Calculations on a neutral vacant Al site (Va_Al) in trigonal Al6Zr10O (P-31m, #162) (periodic cell with 34 atoms) with GGA-PBE yield a D(E) averaged from about 0.4 eV below to about 0.4 eV above E_F of 0.871 states/eV per atom. With SevenNet-0+D3(BJ) (machine-learned potential), we obtain for monoclinic InSb3SeTe5 (Pm, #6) a K_0 of 43 GPa. With PBE+D3(BJ), we obtain for a neutral S-on-W antisite in TaWS4 (P-3m1) (36-atom cell) (remark: doubtful) a D(E) averaged from about 0.4 eV below to about 0.4 eV above E_F of 0.420 states/eV per atom. With GGA-PBEsol, we obtain for the (110) face of zinc-blende aluminium phosphide (slab thickness = 9.7 Å) a mean nearest-neighbour distance of 2.342 Å, a separation of the film's two opposite outermost atomic planes of 8.099 Å and a separation of the closest pair of atoms of 2.320 Å. With rev-vdW-DF2, we obtain for the (11-20) face of rhombohedral NiPdSi4 (R-3m, #166) (slab thickness = 7.9 Å) a work function of 4.75 eV. Calculations on Hf substituting for Zr in ZrGeTe (P4/nmm) (6.25% Hf) with HSE06 (remark: doubtful) yield a computed largest eigenvalue gap in the neighborhood of the Fermi level of 0.264 eV and a computed energy gap between occupied and unoccupied states of 0.264 eV. In experiments on undoped ZrGeTe (tetragonal ZrSiS-type (PbFCl-type), P4/nmm), the band gap is 0 eV (metallic, no gap). With PET-OMat-S (machine-learned potential), we obtain for monoclinic ordered Si2.5Ge0.5N4 (Pm, #6) a volume of 10.9 Å³/atom. With GGA-PBE, we obtain for the (100) face of tetragonal Pb2TiBeCa (P4/nmm, #129) (slab thickness = 4.5 Å) a surface formation energy of 0.68 J m⁻². Calculations on the (11-20) face of rhombohedral ordered In0.2Ga0.8Sb (R3m, #160) (slab thickness = 6.7 Å) with GGA-PBE yield a surface formation energy of 0.42 J m⁻². Calculations on a (101) film of Zn2BaAs2 (roughly 8 angstroms thick, using the ordered phase's crystallographic axes, outermost arsenic atoms replaced by bismuth) with GGA-PBEsol yield a work function of 3.65 eV. Calculations on Ge replacing Al (Ge_Al) (site 1 of 3) in trigonal ordered In0.25Al0.75N (P3m1, #156) (1/12 substitution) with LDA (remark: doubtful: it includes the strain energy of another functional's geometry) yield a substitution energy E_sub of 3.51 eV. Calculations on the (11-20) face of trigonal Al3CuPt (P3m1, #156) (slab thickness = 6.4 Å) with GGA-PBE yield a mean nearest-neighbour distance of 2.503 Å, a separation of the film's two opposite outermost atomic planes of 4.442 Å and a separation of the closest pair of atoms of 2.464 Å. Calculations on a neutral vacant vanadium site (Va_V) (site 2 of 2) in monoclinic ordered WVS2.5Te1.5 (Cm, #8) (24-atom cell, μ_i = μ_i(pure element)) with r²SCAN (remark: doubtful: it includes the strain energy of another functional's geometry) yield a formation enthalpy of 4.12 eV. Calculations on a neutral Si vacancy (site 3 of 3) in Ge3Si3N8 (Pm) (28-atom cell, from the pure elements) with GGA-PBEsol yield a formation enthalpy of 11.46 eV. Calculations on a sheet of NbSeSI2 with GGA-PBE yield a VBM depth below vacuum of 5.29 eV. With r²SCAN+SOC, we obtain for a neutral vacant Cu site (Va_Cu) in tetragonal CuInY2 (P4/mmm, #123) (periodic cell with 32 atoms) a D(E) averaged from about 0.4 eV below to about 0.4 eV above E_F of 0.747 states/eV per atom. With r²SCAN, we obtain for MoSi3C4 (Cm) a D(E) averaged from about 0.4 eV below to about 0.4 eV above E_F of 0.172 states/eV per atom. Calculations on hexagonal tantalum disilicide with GGA-PBEsol (remark: doubtful: it includes the strain energy of another functional's geometry) yield a formation enthalpy of -0.59 eV atom⁻¹. Measurements on it find a formation enthalpy of -28 kcal/mol (approximate value). With PBE+U, we obtain for Hg replacing In (Hg_In) in delafossite copper indium oxide (R-3m, #166) (1/7 substitution) a net spin magnetization integrated over the cell of 0.997 μB and a largest single-site spin moment (m_max) of 0.160 μB. Calculations on the (100) face of tetragonal KAlF4 (potassium aluminum tetrafluoride) (I-4m2, #119) (slab thickness = 14.6 Å) with GGA-PBE yield a surface formation energy of 0.17 J m⁻². Calculations on a neutral vacant Mg site (Va_Mg) in tetragonal ordered Mg0.5Cd0.5F2 (P4/mmm, #123) (periodic cell with 24 atoms) with GGA-PBE yield a net spin magnetization integrated over the cell of 1.987 μB and a largest single-site spin moment (m_max) of 0.135 μB. With revPBE, we obtain for a neutral Sb-on-P antisite (Sb_P) in monoclinic ordered NaMgSb0.75P0.25 (Cm, #8) (48-atom cell, μ_i = μ_i(pure element)) (remark: doubtful: it includes the strain energy of another functional's geometry) a formation enthalpy of 0.28 eV. With LDA, we obtain for Ca substituting for K in α-KHF2 (I4/mcm) (1 in 8) a substitution energy E_sub of 0.95 eV. With GGA-PBEsol, we obtain for a neutral vacant Li site (Va_Li) (9-fold site) in hexagonal Li3Bi (lithium bismuthide) (P63/mmc, #194) (periodic cell with 24 atoms) an average outward displacement of the defect's nearest neighbors of -0.078 Å and a largest displacement of a host atom of 0.094 Å.